| formula | symmetry | case | theory | remark | result | observed |
|---|---|---|---|---|---|---|
| CaFeTeO6 | P312 | - | r2SCAN+U and PBEsol+U | - | static relative permittivity 13.8 | - |
| NaCaP<sub>3</sub>O<sub>9</sub> | P-1, No. 2 | - | r2SCAN | - | conduction-band Fröhlich electron–phonon coupling constant 2.61; electron-polaron binding energy E<sub>b</sub> 180 meV; electron polaron effective mass 0.89 m₀; hole–LO-phonon Fröhlich coupling α<sub>h</sub> 8.47; effective LO phonon energy ħω_LO 67 meV | - |
| BaNd<sub>2</sub>O<sub>4</sub> | Pnma, No. 62 | at 300 K | r2SCAN | - | median speed of the phonons responsible for heat conduction along the hardest heat-flow direction 1.9 km s⁻¹; median phonon scattering time for heat-carrying modes in the direction of poorest heat conduction 17 ps | - |
| diaspore (AlO(OH)) | - | - | r2SCAN | without LO-TO splitting | maximum zone-center phonon frequency (no LO-TO splitting) 3132 cm^-1 | AlO(OH) (boehmite, orthorhombic, Cmc21): highest zone-centre phonon = 3290 cm⁻¹ (powder, 300 K, FTIR) |
| BiPdTeO6 | P-31c | - | r2SCAN | without LO-TO splitting | maximum zone-center phonon frequency (no LO-TO splitting) 659 cm^-1 | - |
| LiDyO2 | Pnma | holes | r2SCAN with spin–orbit coupling | The holes are so heavy that they may hop rather than move in bands, which the calculation assumes | absolute Seebeck coefficient S(T = 600 K) at doping level N = 1e+18 cm⁻³ 857 μV/K; absolute Seebeck coefficient S(T = 600 K) at doping level N = 1e+19 cm⁻³ 658 μV/K; absolute Seebeck coefficient S(T = 600 K) at doping level N = 1e+20 cm⁻³ 460 μV/K; absolute Seebeck coefficient S(T = 600 K) at doping level N = 1e+21 cm⁻³ 264 μV/K | - |
| Sr<sub>3</sub>Ga<sub>3</sub>TaSi<sub>2</sub>O<sub>14</sub> | P321, No. 150 | - | r2SCAN | - | 1D u<sub>rms</sub>(Sr) at 298 K 0.087 Å; 1D u<sub>rms</sub>(Ga) at 298 K 0.073 Å; 1D u<sub>rms</sub>(Ta) at 298 K 0.068 Å; 1D u<sub>rms</sub>(Si) at 298 K 0.072 Å; 1D u<sub>rms</sub>(O) at 298 K 0.096 Å | - |
| monoclinic Cs2Cr2USe6 | C2/m | at 300 K | r2SCAN+rVV10 | - | lattice thermal conductivity 1.4 W/(m·K); isotopically pure lattice thermal conductivity 1.4 W/(m·K); polycrystalline lattice thermal conductivity (100 nm grain size) 1.0 W/(m·K); thermal diffusivity due to phonons 1.0 mm²/s; ρc_v 1.35 MJ/(m³ K); specific-heat-weighted anharmonic phonon linewidth in percent of frequency 1.8 | - |